DFT results

According to HSEsol, NiIr7N16 (space group P1) has a V/N of 8.7 Å^3/atom.
According to r²SCAN+rVV10, the (221) OsIn3 surface (space group No. 136) has a surface energy γ of 1.37 J m-2.
At the an optimally tuned hybrid (PBE-based, with a spin-orbit correction) level, Mg2CdO3 (space group No. 164) shows a theoretical Eg^dir − Eg (optimally tuned hybrid) of 0.17 eV.
At the DFT (LDA) level, Cu2CdSnSe4 (space group I-42m) shows a V/N of 23.2 Å^3/atom. As measured, it has a volume of 24.26 Å³/atom (diffraction).
According to r²SCAN+U, Cu32Cd15PtO64 (space group No. 5) (remark: the magnetic order is undecided) has a magnetization M of 0.00 μB/atom.
At the DFT-r2SCAN level, the (001) BaCu2GeS4 surface (space group No. 121) (remark: may be polar) shows a surface energy γ of 0.93 J m-2.
At the DFT-r2SCAN level, the (21-31) Hf2Ta2Al3 surface (space group No. 191) shows a work function of 4.08 eV.
According to DFT-r2SCAN, a Be interstitial defect in TaRu3 (space group No. 187) (remark: with the framework broken) has a binding energy for single-Be insertion of -1.22 eV.